Computed values

Calculations on B1 potassium fluoride with HSE06@PBE yield a theoretical energy gap of 8.4 eV. Measurements on it find a band gap of 10.8 eV. With DFT-HSE06, we obtain for CaF2 (Fm-3m) (-1% biaxial strain in the (001) plane) a theoretical lowest direct band-gap energy E_dir of 9.812 eV. When unstrained CaF2 (fluorite, Fm-3m) is measured, the smallest direct gap is 11.7 eV (single crystal, Γ15-Γ1 interband transition, above exciton peak, reflection spectra). Calculations on ordered Mg0.5Zn0.5Te (P-4m2) (-3% biaxial strain in the (001) plane) with MACE-MPA-0+D3(BJ) (machine-learned potential) yield a strain energy of 7.742 meV per atom and a mean in-plane stress (negative in compression) of -1.394 GPa. With DFT-PBEsol, we obtain for CaCu5-type SrCu5 a compression modulus of 94 GPa.